Calculated properties

Calculations on K$_{3}$NaTe$_{2}$O$_{6}$ [P$\bar{3}$] (-2.4% biaxial strain in the (0001) plane) with optB86b-vdW yield a m$_{e}$* of 1.17 m_e. Calculations on Zr$_{2}$NbWC$_{4}$ [C2/m] (+2.4% uniaxial strain along [100]) with PET-OMat-S (machine-learned potential) yield an energy difference ΔE with respect to the unstrained lattice of 8.279 meV/atom and a σ (uniaxial, tension positive) of 9.402 GPa. With MACE-MPA-0 (machine-learned potential), we obtain for SnSi7Ge8 [Cm] (+2.4% biaxial strain in the (100) plane) an energy difference ΔE with respect to the unstrained lattice of 11.14 meV/atom and an average in-plane stress (σ$_{xx}$ + σ$_{yy}$)/2 (tensile > 0) of 3.147 GPa. With DFT-LDA, we obtain for Mg4CdNiO6 [P2/m] a theoretical density of 5.263 g/cm³, an average nearest-neighbor distance of 2.077 Å, a length of lattice vector a of 5.194 Å, a lattice constant b of 2.999 Å, a lattice parameter c of 7.379 Å and a lattice parameter β (conventional cell) of 90.18 °. With HSE03, we obtain for BaAg2ZrTe4 [Cmm2] (+3% uniaxial strain along [100]) a calculated minimum vertical band gap of 1.934 eV. Calculations on FePI [Pmn21] with revPBE yield a volume of 19.1 A^3/atom. With LAK, we obtain for InGa$_{5}$SbAs$_{5}$ [P3m1] (+2% biaxial strain in the (0001) plane) a calculated minimum vertical band gap of 0.222 eV. With PET-OMAD-S (machine-learned potential), we obtain for In$_{2}$BrI [Cm] (+1% biaxial strain in the (001) plane) an energy difference ΔE with respect to the unstrained lattice of 0.540 meV/atom and an average in-plane stress (σ$_{xx}$ + σ$_{yy}$)/2 (tensile > 0) of 0.272 GPa. With DFT (PBE), we obtain for GaSb (+3% uniaxial strain along [111], other dimensions held) an energy difference ΔE with respect to the unstrained lattice of 7.068 meV/atom and a σ (uniaxial, tension positive) of 2.640 GPa. With GFN1-xTB (tight binding), we obtain for NbMo3S8 [Imm2] (-0.8% uniaxial strain along [100]) a DOS within ~0.4 eV of E$_{F}$ of 0.310 states/eV per atom, an energy difference ΔE with respect to the unstrained lattice of 0.368 meV/atom and a σ (uniaxial, tension positive) of -1.078 GPa. Calculations on CdZnS2 [R3m] (on the lattice of CdZnSe2) with DFT (PBEsol) yield an average nearest-neighbor distance of 2.476 Å and a ⟨d⟩ from the S site to its 4 NNs of 2.541 Å. Calculations on TiMoN$_{2}$ [P$\bar{6}$m2] with PET-OMAD-S (machine-learned potential) yield a volume of 11.1 A^3/atom. Calculations on Ti$_{3}$MoSi$_{2}$C$_{6}$ [C2] (+1% biaxial strain in the (001) plane) with DFT (r2SCAN) yield a length of lattice vector a of 10.35 Å, a lattice constant b of 4.622 Å, a lattice parameter c of 6.495 Å, a theoretical density of 4.157 g/cm³, an average nearest-neighbor distance of 1.948 Å and a smallest first-neighbour distance of molybdenum of 1.993 Å. Calculations on BiIn3O6 [R3] with DFT (PBEsol) yield a length of lattice vector a of 5.644 Å, a lattice parameter c of 14.70 Å, a theoretical density of 7.976 g/cm³, an average nearest-neighbor distance of 2.157 Å, a smallest first-neighbour distance of indium of 2.119 Å and a longest In–X distance (X = first-shell neighbor) of 2.263 Å. With PET-OMAD-S (machine-learned potential), we obtain for HfVWC$_{2}$ [R3m] a volume of 11.8 A^3/atom. With HSE06@PBE, we obtain for BaKF₃ [Pm3̄m] a calculated electronic band gap of 6.68 eV. Calculations on ZrCrCo$_{2}$ [P6$_{3}$mc] with DFT (PBE) yield a ΔH$_{f}$ of -0.12 eV atom⁻¹. Calculations on a sheet of MnCl2 with DFT (PBE) yield a largest local magnetic moment (spin contribution) of 4.464 μB. Calculations on MgCdZn$_{2}$O$_{4}$ [P1] with DFT (PBEsol) yield a m$_{e}$* of 0.18 m_e. Calculations on beta-Si$_{3}$N$_{4}$ with DFT (PBE) yield a lowest Γ-point phonon frequency excluding acoustic modes (imaginary reported as negative) of 176.4 cm⁻¹. Calculations on KBiHf$_{2}$O$_{6}$ [I$\bar{4}$2m] with DFT (PBEsol) yield a volume of 13.3 A^3/atom. With revTPSS, we obtain for CaCdSn$_{2}$ [P4/mmm] (+2.4% biaxial strain in the (001) plane) a DOS within ~0.2 eV of E$_{F}$ of 0.396 states/eV per atom, an energy difference ΔE with respect to the unstrained lattice of 5.472 meV/atom and an average in-plane stress (σ$_{xx}$ + σ$_{yy}$)/2 (tensile > 0) of 1.968 GPa. With PET-MAD-S 1.6 (machine-learned potential), we obtain for GaAl3O6 [Cm] (+1% biaxial strain in the (100) plane) a volume of 9.8 A^3/atom. With PBE+U, we obtain for Ca2NiSn2O7 [P-421m] a ΔH$_{f}$ of -2.17 eV atom⁻¹. With DFT (PBE), we obtain for Sn$_{3}$P$_{4}$ [P6$_{3}$/m] a polycrystalline shear modulus in the Voigt-Reuss-Hill approximation of 13.66 GPa, an isotropic Young's modulus in the Voigt–Reuss–Hill (VRH) scheme of 36.73 GPa, a single-crystal elastic constant C11 of 55.16 GPa, a single-crystal elastic constant C12 of 34.44 GPa, a single-crystal elastic constant C13 of 24.80 GPa and a single-crystal elastic constant C33 of 77.20 GPa. With DFT-LDA, we obtain for Si [C2/m] (at 10 GPa) (remark: doubtful: it includes the strain energy of another functional's geometry) an enthalpy difference with respect to the Pm$\bar{3}$m structure of -27.22 meV/atom. Calculations on K$_{4}$AgAuBi$_{2}$ [C2/m] (+0.5% biaxial strain in the (100) plane) with PBE+D3(BJ) yield an energy difference ΔE with respect to the unstrained lattice of 0.149 meV/atom and an average in-plane stress (σ$_{xx}$ + σ$_{yy}$)/2 (tensile > 0) of 0.135 GPa. Calculations on Sc3InGa2N6 [P3m1] (-2.4% biaxial strain in the (0001) plane) with DFT (r2SCAN) yield a lowest Γ-point phonon frequency excluding acoustic modes (imaginary reported as negative) of 80.28 cm⁻¹, an ε$_{∞}$ (isotropic average) of 8.311 and an isotropically averaged refractive index n(λ → ∞) of 2.883. Calculations on GaAl3N4 [P3m1] with DFT (PBEsol) yield a calculated minimum vertical band gap of 3.208 eV. In the lab, Al0.75Ga0.25N (alloy, wurtzite, P63mc) shows a band gap of 5.25 eV (film, 300 K, deep-UV photoluminescence). With PET-OMat-S (machine-learned potential), we obtain for AgInSn$_{2}$ [P$\bar{3}$m1] a lowest Γ-point phonon frequency excluding acoustic modes (imaginary reported as negative) of 30.52 cm⁻¹. Calculations on W$_{2}$Mo$_{2}$SeTe$_{7}$ [Pm] (-1% biaxial strain in the (001) plane) with PBE+D3(BJ) yield a longest W–X distance (X = first-shell neighbor) of 2.827 Å and a strain perpendicular to the (001) plane of 1.869 %. With GW (G0W0 from PBE), we obtain for rock-salt MgTe a calculated electronic band gap of 1.25 eV. As measured, MgTe (phase not stated) has a band gap of 3.5 eV (approximate value).